C2H6Cl4STe (P21/c): theory against experiment

Volume
- calculated, r2SCAN+rVV10: 16.23 Å³/atom
- lab: 16.44 Å³/atom (120 K, diffraction)